RbLaAl2Ge2 (Pmm2) / r2SCAN / density of states N(E) averaged over approximately E_F ± 0.2 eV 0.409 states/eV per atom
PbSn4Te5 (I4/mmm) / PBE / ΔE_f -0.31 eV per atom
ordered In0.75Al0.25 (P4/mmm) / PBEsol / atomic volume 23.4 Å³ per atom
Sr3Nb2S7 (C2/m), pressure: 1.5 GPa / r2SCAN / density of states N(E) averaged over approximately E_F ± 0.4 eV 0.261 states/eV per atom
NbW3 (Pm-3m) / PBEsol / ΔE_f 0.50 eV per atom
ordered In0.5Ga0.5P (P3m1), +1.6% isotropic strain within the (0001) plane / PBE+D3 (remark: without LO-TO splitting) / highest phonon wavenumber at q = 0 (without LO–TO splitting) 344 cm-1 [measured: unstrained In0.5Ga0.5P (alloy, F-43m): highest zone-centre phonon 372 cm⁻¹ (infrared transmission)]
In6NBr3 (Fm-3m) / PET-OMat-S (machine-learned potential) / lowest optical phonon frequency at Γ (imaginary shown as negative) -234.6 cm-1
KAu3NI (P3m1) / PET-OMAD-S (machine-learned potential) / bulk modulus B_0 23 GPa
IrPt2PdSi4 (Pm), +3% uniaxial deformation along [001], cell otherwise fixed / PBE / density of states N(E) averaged over approximately E_F ± 0.2 eV 0.272 states/eV per atom / strain energy 11.51 meV per atom / uniaxial normal stress (compression negative) 7.853 GPa
alpha-zirconium (P63/mmc), under biaxial strain of +3% in the (10-10) plane, other dimensions fixed / PBEsol / density of states N(E) averaged over approximately E_F ± 0.2 eV 1.099 states/eV per atom / ⟨v_F⟩ 3.167 10⁵ m/s / strain energy 27.72 meV per atom / mean in-plane stress σ_∥ (positive = tensile) 6.269 GPa
ZrVSi4 (P2/c) / AM05 (remark: doubtful: it includes the strain energy of another functional's geometry) / ΔE_f -0.60 eV per atom
In3Ga3N2As4 (Pm) / MACE-MPA-0 (machine-learned potential) / bulk modulus B_0 66 GPa